Simulation summary

TaNiGe [P4/nmm] was studied in PBE, where its formation energy equals -0.09 eV per atom.
SnPbSi2O8 [Imm2] (at 5 GPa) was studied in PBE0@PBE, where its calculated smallest direct gap equals 3.941 eV.
Li2ClI [R-3m] (-3.6% biaxial strain in the (10-10) plane) was studied in LDA, where its calculated band gap equals 2.98 eV.
Within r2SCAN, NbMnB [Fmmm] is found to have a density of states within about 0.2 eV of the Fermi level of 0.668 states/eV per atom, a spin polarisation near the Fermi level of 7.54 % and a largest spin moment on one atom of 2.348 μB.
Within PBEsol, In4Al2As5Sb [Cm, no. 8] (+2% biaxial strain in the (100) plane) is found to have an energy relative to the unstrained cell of 7.063 meV/atom and a mean in-plane stress, positive in tension of 2.125 GPa.
MgLa2TiO6 [P4/mmm, no. 123] was studied in PBE, where its calculated band gap equals 1.91 eV.
Within PBE, Ta2S5 [Pmm2] is found to have a formation energy of -0.60 eV per atom.
SnO [Pmn21, no. 31] (+2.4% biaxial strain in the (010) plane) was studied in rVV10, where its lattice constant a equals 3.491 Å, its lattice constant b equals 5.811 Å, its lattice constant c equals 4.021 Å, its density equals 5.484 g/cm³, its mean distance to the nearest neighbour equals 2.156 Å and its shortest distance from O to its first shell of neighbours equals 2.156 Å. In the lab, unstrained SnO (P4/nmm) shows a density of 6.45 g/cm³ (given as specific gravity).
Within PBEsol, tetragonal Ru2Si3 (+1.5% biaxial strain in the (001) plane, other dimensions held) is found to have an electron effective mass of 1.53 electron masses. In experiments on unstrained Ru2Si3 (orthorhombic, Pbcn), the electron mass is 3.9 m_e (Hall mobility and Seebeck).
W6PtAl [Pm-3] was studied in LAK (remark: doubtful: it includes the strain energy of another functional's geometry), where its formation energy equals 0.00 eV per atom.
Within PBE, Hg2ZnSSe2 [Cm, no. 8] is found to have a volume of 26.9 Å³ per atom.
Ge3Sn [P-4m2] was studied in r2SCAN, where its elastic constant C33 equals 103.1 GPa, its elastic constant C44 equals 52.05 GPa, its Poisson's ratio (Hill average) equals 0.218, its Vickers hardness (empirical estimate) equals 6.335 GPa, its longitudinal speed of sound in a polycrystal equals 4.633 km/s and its transverse speed of sound in a polycrystal equals 2.782 km/s.
Within LDA, Mg2SSe [P4/mmm, no. 123] (+1.5% uniaxial strain along [110]) (remark: doubtful) is found to have an electron effective mass of 0.31 electron masses.
LiAuCl2 [R-3m, no. 166] was studied in SevenNet-0 (machine-learned potential), where its lowest optical phonon at the zone centre (negative if imaginary) equals -67.46 cm⁻¹.
Zn4S3Se [Imm2, no. 44] was studied in rev-vdW-DF2, where its formation energy equals -0.49 eV per atom.
SnGeSTe [R3m, no. 160] (+2.25% shear strain between [1-100] and [0001]) was studied in optB88-vdW, where its hole mass (harmonic mean over directions) equals 0.128 m_e.
Within PET-MAD-S 1.6 (machine-learned potential), Ta3NbO10 [Pm, no. 6] is found to have a volume of 13.8 Å³ per atom.
KLaHf2O6 [I-42m, no. 121] (+3% uniaxial strain along [001]) was studied in r2SCAN+D3(BJ), where its energy relative to the unstrained cell equals 10.37 meV/atom and its uniaxial stress, positive in tension equals 7.836 GPa.
HfMoO5 [Pm, no. 6] was studied in PBE, where its shortest distance from O to its first shell of neighbours equals 1.775 Å and its longest distance from O to its first shell of neighbours equals 2.184 Å.
MgZnO2 [Cm, no. 8] (+1.5% uniaxial strain along [100]) was studied in LDA, where its volume equals 11.7 Å³ per atom.
tetragonal BiOCl [P4/nmm, no. 129] (-1% uniaxial strain along [001]) was studied in HSE06@PBE, where its calculated band gap equals 3.63 eV. In the lab, unstrained BiOCl (tetragonal, P4/nmm) shows a band gap of 3.44 eV (powder, UV-vis diffuse reflectance).
Within PBEsol, CsInI4 [Cmmm] is found to have an electron effective mass of 0.35 electron masses.
Within PET-OMat-S (machine-learned potential), La3In4Cl [I4/mcm] (-4.5% biaxial strain in the (100) plane, other dimensions held) is found to have an energy relative to the unstrained cell of 52.33 meV/atom and a mean in-plane stress, positive in tension of -7.354 GPa.
Within PBE+D3(BJ), GaS [R-3m] (+2.4% biaxial strain in the (0001) plane, other dimensions held) is found to have a lowest optical phonon at the zone centre (negative if imaginary) of 69.95 cm⁻¹.